Simulation summary

crystal, symmetry, method, result, experiment
Ba2Ge (barium germanide), #225, PET-OMAD-S (machine-learned potential), ν_VRH 0.244; vL (polycrystal) 2.930 km s⁻¹; isotropic aggregate VS 1.705 km s⁻¹; θD from the mean sound velocity 162.9 K, -
Sc2HfN, Immm, GGA-PBEsol, ν_VRH 0.336; vL (polycrystal) 4.877 km s⁻¹; isotropic aggregate VS 2.422 km s⁻¹; θD from the mean sound velocity 311.5 K, -
ScYPt2 intermetallic, #38, GGA-PBEsol, ν_VRH 0.364; vL (polycrystal) 3.909 km s⁻¹; isotropic aggregate VS 1.809 km s⁻¹; θD from the mean sound velocity 224.0 K, -
Cu3PS4, #215, GGA-PBEsol, ν_VRH 0.339; vL (polycrystal) 5.669 km s⁻¹; isotropic aggregate VS 2.800 km s⁻¹; θD from the mean sound velocity 365.5 K, -
half-Heusler TiIrSb, -, r²SCAN, ν_VRH 0.318; vL (polycrystal) 5.084 km s⁻¹; isotropic aggregate VS 2.628 km s⁻¹; θD from the mean sound velocity 326.7 K, -
V3SnN (vanadium tin nitride), #221, GGA-PBEsol, ν_VRH 0.314; vL (polycrystal) 6.740 km s⁻¹; isotropic aggregate VS 3.509 km s⁻¹; θD from the mean sound velocity 501.8 K, -
PdAuNiIn intermetallic, #47, GGA-PBEsol, ν_VRH 0.331; vL (polycrystal) 4.425 km s⁻¹; isotropic aggregate VS 2.226 km s⁻¹; θD from the mean sound velocity 299.6 K, -
Hf4BN3, #221, GGA-PBEsol, ν_VRH 0.222; vL (polycrystal) 6.078 km s⁻¹; isotropic aggregate VS 3.632 km s⁻¹; θD from the mean sound velocity 525.3 K, -
ScNbRh4, F-43m, GGA-PBEsol, ν_VRH 0.309; vL (polycrystal) 6.039 km s⁻¹; isotropic aggregate VS 3.177 km s⁻¹; θD from the mean sound velocity 424.0 K, -
W6PtAl, Pm-3, HSE, ν_VRH 0.274; vL (polycrystal) 5.398 km s⁻¹; isotropic aggregate VS 3.013 km s⁻¹; θD from the mean sound velocity 401.4 K, -
W6SiAs, Pm-3, GGA-PBEsol, ν_VRH 0.321; vL (polycrystal) 5.106 km s⁻¹; isotropic aggregate VS 2.619 km s⁻¹; θD from the mean sound velocity 354.5 K, -
Ag2CuRu intermetallic, #119, GGA-PBEsol, ν_VRH 0.370; vL (polycrystal) 4.444 km s⁻¹; isotropic aggregate VS 2.019 km s⁻¹; θD from the mean sound velocity 276.9 K, -
V3PtN (vanadium platinum nitride), #221, BEEF-vdW, ν_VRH 0.287; vL (polycrystal) 6.405 km s⁻¹; isotropic aggregate VS 3.502 km s⁻¹; θD from the mean sound velocity 504.4 K, -
NaCl-type SrS, -, r²SCAN, ν_VRH 0.226; vL (polycrystal) 5.257 km s⁻¹; isotropic aggregate VS 3.127 km s⁻¹; θD from the mean sound velocity 340.9 K, -
Mo2O2I7Br, #1, r²SCAN+rVV10, ν_VRH 0.325, -
rock-salt NaF, Fm-3m, DFT-LDA, ν_VRH 0.250; vL (polycrystal) 6.105 km s⁻¹; isotropic aggregate VS 3.526 km s⁻¹; θD from the mean sound velocity 517.5 K, "Poisson's ratio = 0.233 (298 K, adiabatic, Hill average of single-crystal elastic constants, ultrasonic), longitudinal speed of sound = 5.67 km/s (298 K), transverse speed of sound = 3.323 km/s (NaCl structure, polycrystal, derived from elastic constants and density, VRH average), Debye temperature = 492 K (NaCl structure, from elastic constants, near 0 K)"
RhAuCu4 intermetallic, #216, HISS, ν_VRH 0.331; vL (polycrystal) 4.462 km s⁻¹; isotropic aggregate VS 2.244 km s⁻¹; θD from the mean sound velocity 318.8 K, -
RbBaSb (rubidium barium antimonide), #216, GGA-PBEsol, ν_VRH 0.315; vL (polycrystal) 2.763 km s⁻¹; isotropic aggregate VS 1.436 km s⁻¹; θD from the mean sound velocity 132.3 K, -
Cs2AgPbF6 (cesium silver lead fluoride), #225, GGA-PBEsol, ν_VRH 0.369; vL (polycrystal) 3.490 km s⁻¹; isotropic aggregate VS 1.590 km s⁻¹; θD from the mean sound velocity 198.8 K, -
NaLiS (sodium lithium sulfide), #216, PBEsol+D3(BJ), ν_VRH 0.302; vL (polycrystal) 5.810 km s⁻¹; isotropic aggregate VS 3.096 km s⁻¹; θD from the mean sound velocity 387.8 K, -
BaRaCaWO6, #216, GGA-PBEsol, ν_VRH 0.271; vL (polycrystal) 5.272 km s⁻¹; isotropic aggregate VS 2.957 km s⁻¹; θD from the mean sound velocity 398.3 K, -
Sc2AuCuGe2 (scandium gold copper germanide), #156, GGA-PBEsol, ν_VRH 0.269; vL (polycrystal) 4.960 km s⁻¹; isotropic aggregate VS 2.788 km s⁻¹; θD from the mean sound velocity 358.5 K, -
ZrAuGa intermetallic, #216, GGA-PBEsol, ν_VRH 0.322; vL (polycrystal) 4.511 km s⁻¹; isotropic aggregate VS 2.311 km s⁻¹; θD from the mean sound velocity 283.5 K, -
Ni3AuIn4 intermetallic, #229, GGA-PBEsol, ν_VRH 0.379, -
Ca2AlNbO6, Fm-3m, MACE-MPA-0 (machine-learned potential), ν_VRH 0.268; vL (polycrystal) 8.411 km s⁻¹; isotropic aggregate VS 4.735 km s⁻¹; θD from the mean sound velocity 691.6 K, -
antiperovskite La3InN, Pm-3m, GGA-PBEsol, ν_VRH 0.239; vL (polycrystal) 4.367 km s⁻¹; isotropic aggregate VS 2.558 km s⁻¹; θD from the mean sound velocity 285.1 K, -
Au, -, r²SCAN, ν_VRH 0.443; vL (polycrystal) 3.093 km s⁻¹; isotropic aggregate VS 0.991 km s⁻¹; θD from the mean sound velocity 129.1 K, "Poisson's ratio = 0.42 (fcc, as drawn), longitudinal speed of sound = 3.25 km/s (polycrystal), transverse speed of sound = 1.2 km/s (approximate), Debye temperature = 165 K (fcc, 0 K, calorimetric)"
ScNi5 intermetallic, #216, GGA-PBEsol, ν_VRH 0.296; vL (polycrystal) 6.213 km s⁻¹; isotropic aggregate VS 3.342 km s⁻¹; θD from the mean sound velocity 486.4 K, -
LaYPtRh, Amm2, GGA-PBEsol, ν_VRH 0.363; vL (polycrystal) 3.766 km s⁻¹; isotropic aggregate VS 1.746 km s⁻¹; θD from the mean sound velocity 208.2 K, -
Cs2HgSe, Fm-3m, GGA-PBEsol, ν_VRH 0.284; vL (polycrystal) 2.133 km s⁻¹; isotropic aggregate VS 1.172 km s⁻¹; θD from the mean sound velocity 116.2 K, -
Cu3VS4 (copper vanadium sulfide), #215, GGA-PBEsol, ν_VRH 0.408; vL (polycrystal) 5.213 km s⁻¹; isotropic aggregate VS 2.052 km s⁻¹; θD from the mean sound velocity 267.7 K, -
CoNiAgIr intermetallic, #25, GGA-PBEsol, ν_VRH 0.332; vL (polycrystal) 4.704 km s⁻¹; isotropic aggregate VS 2.360 km s⁻¹; θD from the mean sound velocity 333.8 K, -